Simulation summary

TaMoRh8 (Cmmm) by r2SCAN+rVV10 => computed band gap E_g 0.00 eV
(11-20)-oriented BaTiH4 surface (R-3m), 6.9 Å film by HSE12s => computed band gap E_g 0.00 eV
MgZnHg2Te4 (Fmm2) by HSE06 => computed band gap E_g 1.24 eV
Au4Ag2Sn3 (C2/m) by r2SCAN+SOC => computed band gap E_g 0.00 eV
(100)-oriented Sc2ZnAl2 surface (P4/mbm), 13.1 Å film by SG4 => computed band gap E_g 0.00 eV
Ta6Ru5Rh, (100)-cut slab, about 12 Å thick ({110} on the underlying tetragonal axes), with Co for the outermost Ru by HSE03 => computed band gap E_g 0.00 eV
(001)-oriented Cu3Nb2O8 surface (P-1), 17.3 Å film by HSE06 (remark: not the ground state) => computed band gap E_g 2.97 eV; vs experimental value: Cu3Nb2O8 (P-1): band gap = 2.5 eV (film, 145 nm, 295 K, UV-vis absorption edge)
MgAg3Ga3, (10-11)-cut slab, about 13 Å thick (on the ordered crystal's own axes), with Zn for the outermost Ag by HSE06 => computed band gap E_g 0.00 eV
TiMoPd (P4/nmm) by vdW-DF2 => computed band gap E_g 0.00 eV
(001)-oriented CdSe surface (P4_2/mnm), 4.3 Å film by HSE06 => computed band gap E_g 3.20 eV; vs experimental value: bulk CdSe (phase not stated): band gap = 1.7 eV (bulk macrocrystals)
Ta2Cr (I4/mmm) by LDA => computed band gap E_g 0.00 eV
(101)-oriented MoRh3Zn2 surface (P4/mmm), 10.9 Å film by OFR2 => computed band gap E_g 0.00 eV
CaPtCuGa2 (P4/nmm) by HSE06 => computed band gap E_g 0.00 eV
(11-20)-oriented Co3Ag surface (P-6m2), 5.2 Å film by r2SCAN => computed band gap E_g 0.00 eV
(10-10)-oriented Mn2ZnC surface (P6_3/mmc), 9.7 Å film by PBEsol => computed band gap E_g 0.00 eV
TiBrCl (Cm) by HSE06+D3 => computed band gap E_g 1.20 eV
CaMgYZn (P4mm), (110) surface, 12.6 Å film by LDA => computed band gap E_g 0.00 eV
(10-10)-oriented Sc6PtTe2 surface (P-62m), 6.7 Å film by LDA => computed band gap E_g 0.00 eV
RbLi2F3 (I4/mmm) by HISS => computed band gap E_g 10.45 eV
LiMnZrS4 (Imma) by BEEF-vdW => computed band gap E_g 0.00 eV
(001)-oriented Ca3TaN3 surface (Cmcm), 12.7 Å film by BLYP => computed band gap E_g 0.40 eV
Ba2Sr6Ca (C2/m) by HSE06 => computed band gap E_g 0.00 eV
Hf3TaSe4Te4 (Cm), ultrathin sheet, 2 layers by LDA => computed band gap E_g 0.00 eV
(10-10)-oriented LiInSe2 surface (R-3m), 6.7 Å film by HSE06 => computed band gap E_g 2.14 eV; vs experimental value: bulk LiInSe2 (Pna21): band gap = 2.83 eV (298 K)
SrTa2O6 (P-31m) by HSE06 => computed band gap E_g 6.10 eV; vs experimental value: SrTa2O6 (Pnma): band gap = 4.4 eV (powder, diffuse-reflection absorption spectroscopy)
(110)-oriented TiMnRhGe surface (F-43m), 12.6 Å film by BLYP => computed band gap E_g 0.00 eV
Au4Ag7Sb (C2/m) by r2SCAN+D3(BJ) => computed band gap E_g 0.00 eV
(11-20)-oriented Y3AuZn2 surface (P-3m1), 12.5 Å film by HSE06 => computed band gap E_g 0.00 eV
(110)-oriented Sb2OS2 surface (Cmc2_1), 14.8 Å film by HSE06 => computed band gap E_g 2.26 eV
SbSeCl (C2/m), ultrathin sheet, 4 layers by LDA => computed band gap E_g 0.84 eV
(0001)-oriented Au2Ga2Sn surface (P6_3/mmc), 12.8 Å film by rev-vdW-DF2 => computed band gap E_g 0.00 eV
Ti4Nb3Pt2, (10-10) film, about 8 Å thick (on the ordered crystal's own axes), with Au for the outermost Pt by HSE06 => computed band gap E_g 0.00 eV